DFT results

* lead zinc telluride PbZn₄Te₅ (space group I4/mmm): optPBE-vdW energy of formation -0.2 eV/atom
* Al-W compound Al₄W₅ (space group I4/mmm): EAM (force field) (remark: doubtful: it relaxed to a cell whose proportions differ from the given one's by over 8%) volume 17 Å³/atom
* GeSc₄Se₇ (space group P3̄m1): HSE calculated smallest direct gap 1.957 eV
* Ti-Rh compound TiRh (space group P4/mmm), (001) plane strained biaxially by +2%: GW (G0W0 from PBEsol) calculated band gap 0.0 eV; vs experimental value: unstrained TiRh (phase not stated): band gap 0 eV (a metal, no gap)
* Hf-Pd-Pb compound HfPdPb (space group F4̄3m): TASK mean electron mass 0.53 m_e
* Ta-Ir-Ag-Al compound TaIrAgAl (space group F4̄3m): r²SCAN volume 16 Å³/atom
* barium selenide Ba₄Se₃ (space group R3̄m): r²SCAN volume 42 Å³/atom
* Ca2OsBiO6 (space group R-3), -3% biaxial strain in the (0001) plane, other dimensions held: HSE12 calculated band gap 1.9 eV
* HfCoPdIn (space group P4/nmm): BEEF-vdW (remark: doubtful: it includes the strain energy of another functional's geometry) energy relative to the F-43m order -60.98 meV/atom
* U-Rh-Al compound URhAl (space group P6̄2m): GGA-PBEsol lattice constant a 6.709 Å, lattice constant c 4.135 Å, density 11.37 g/cm³, mean distance to the nearest neighbour 2.694 Å, shortest distance from Al to its first shell of neighbours 2.600 Å, longest distance from Al to its first shell of neighbours 3.232 Å; vs experimental value: a = 6.965 Å
* Au-Sn-Co-In compound AuSnCo₆In₄ (space group P3m1): MACE-MPA-0 (machine-learned potential) lowest optical phonon at the zone centre (negative if imaginary) 36.42 cm⁻¹
* Be₃Hg₃SeTe₅ (space group P3m1): GGA-PBEsol density 6.875 g/cm³, mean distance to the nearest neighbour 2.506 Å, lattice constant a 4.203 Å, lattice constant c 21.25 Å, mean distance from the Hg site to its 4 nearest neighbours 2.734 Å
* SrNiRuGe2 (space group I-4m2): r2SCAN-L energy of formation -0.5 eV/atom
* lanthanum lutetium tantalum oxide LaLu₂TaO₇ (space group Cmcm): r²SCAN (remark: doubtful) mean electron mass 1.14 m_e
* hafnium niobium molybdenum sulfide HfNbMoS₆ (space group R3): r2SCAN+rVV10 (remark: not the ground state) density of states within about 0.2 eV of the Fermi level 0.246 states/eV per atom, spin polarisation near the Fermi level 23.40 %, largest spin moment on one atom 1.737 μB
* magnesium manganese fluoride MgMnF₆ (space group Fm3̄m), uudd state: HSE12 (remark: doubtful: the k-mesh, or the interpolation on it, may be too coarse) energy relative to the parallel start -1.922 meV per Mn atom